{"formula": "CaSc2Si2O8", "sg": "P-3c1", "xc": "PBEsol0", "calculated lowest direct bandgap [eV]": 6.984}
{"formula": "ordered Sn0.5Ge0.5Te", "sg": "Cm", "case": "sheared by +2.4% between the [001] and [010] axes", "xc": "HSE06", "calculated lowest direct bandgap [eV]": 0.521}
{"formula": "CsGaO2", "sg": "Fd-3m", "xc": "mBJ", "calculated lowest direct bandgap [eV]": 4.955}
{"formula": "AgNO2", "sg": "Imm2", "case": "+2.4% axial strain in the [100] direction", "xc": "rev-vdW-DF2", "calculated lowest direct bandgap [eV]": 1.649}
{"formula": "ZrGeSiO6", "sg": "P2", "xc": "HSE06", "calculated lowest direct bandgap [eV]": 6.432}
{"formula": "Y2InGaO6", "sg": "P-6m2", "xc": "PBE0@PBE", "calculated lowest direct bandgap [eV]": 4.971}
{"formula": "ordered Hf0.25Ti0.75O2", "sg": "P-4m2", "xc": "PBEsol", "calculated lowest direct bandgap [eV]": 2.357}
{"formula": "tetragonal LaOBiS2", "case": "ε = +1.5% along [110], all other strain components zero", "xc": "HSE06@PBE", "calculated lowest direct bandgap [eV]": 1.288, "experiment": "unstrained LaOBiS2 (layered BiS2-type, P4/nmm): band gap 1.1 eV (ceramic, 300 K, ultraviolet photoemission)"}
{"formula": "MgIn2H8", "sg": "P-3m1", "xc": "PBE0@PBE", "calculated lowest direct bandgap [eV]": 5.300}
{"formula": "Mo4S6TeSe", "case": "isolated sheet, under an in-plane biaxial strain of +3%", "xc": "HSE06", "calculated lowest direct bandgap [eV]": 1.804}
{"formula": "beta-NaFeO2-type MgSiN2", "case": "+1% axial strain in the [100] direction", "xc": "HSE06@PBE", "calculated lowest direct bandgap [eV]": 5.729, "experiment": "MgSiN2 (Pna21): smallest direct gap 6.35 eV (film, optical transmittance)"}
{"formula": "Mo4SSeTe6", "sg": "Pm", "xc": "HSE06", "calculated lowest direct bandgap [eV]": 1.061}